formula; symmetry; case; method; volume [Å³/atom]; lab value
scandium orthovanadate; #63; -; r²SCAN; 13.0; ScVO4 (I41/amd): volume = 11.79 Å³/atom (296 K, diffraction)
zirconium platinum germanide ZrPtGe; #62; -; r²SCAN; 17.1; volume = 16.91 Å³/atom (295 K, diffraction)
AcTe; Fm-3m; -; r²SCAN; 37.6; -
Pd2ZrAl; R-3m; -; r²SCAN; 17.0; -
tantalum molybdenum nitride TaMo7N12; #8; -; r²SCAN; 10.1; -
ReRu3Si2; P4/mmm; -; r²SCAN; 12.9; -
K2TaSbO6; #225; -; r²SCAN; 12.6; -
La-Ti-Nb compound LaTiNb3; #129; spin-restricted; GGA-PBE; 21.2; -
strontium mercury oxide SrHgO2; #166; -; r2SCAN+rVV10; 19.9; SrHgO2 (P3221): volume = 20.14 Å³/atom (diffraction)
zinc hexafluorostannate; #148; -; rev-vdW-DF2; 13.4; volume = 13.55 Å³/atom (diffraction)
CoBe3Al2; P63/mmc; -; r²SCAN; 10.3; -
BaGa2SiTe6; #15; spin-restricted; r2SCAN+rVV10; 35.1; -
zinc(II) sulfide; #129; -; r2SCAN+rVV10; 19.2; ZnS (P63mc): volume = 19.81 Å³/atom (diffraction)
cesium gadolinium oxide Cs6Gd4O9; #147; -; r²SCAN; 23.8; -
ZrAs; Fm-3m; -; r2SCAN+rVV10; 20.2; ZrAs (P63/mmc): volume = 20.16 Å³/atom (diffraction)
LuCoGa5; P4/mmm; -; r²SCAN; 16.4; -
AuTaS2; P-6m2; -; GGA-PBE; 18.8; -
Na3Ca2BiO6; Fddd; -; r2SCAN+rVV10; 13.2; volume = 13.41 Å³/atom (294 K, diffraction)
YTeCl; #11; -; vdW-DF-cx; 32.8; -
MgMoO3; P-1; -; r²SCAN; 10.6; -
Ba2Pt; Fm-3m; -; GGA-PBE; 38.2; -
CuGeI3; Pm; -; r2SCAN+rVV10; 32.2; -
antiperovskite Li3OI; -; -; r2SCAN+rVV10; 13.9; -
Ba-Cu compound BaCu; #166; -; r²SCAN; 35.9; -
Rb5TeCl3; P4/nmm; -; r2SCAN+rVV10; 36.3; -
PbMg2I6; P-3m1; -; r2SCAN+rVV10; 41.5; -
Y2GaI2; R-3m; -; optB86b-vdW; 31.6; -
Ti-Cu-Al compound TiCuAl4; #129; -; r²SCAN; 14.7; -
potassium lithium tungstate; #173; -; r2SCAN+rVV10; 16.9; -
Nb2O4BrCl; Pmn21; -; r2SCAN+rVV10; 16.6; -
Be15GeS16; #217; -; r²SCAN; 15.1; -
sodium thorium telluride Na4Th3Te8; #166; -; r2SCAN+rVV10; 34.5; -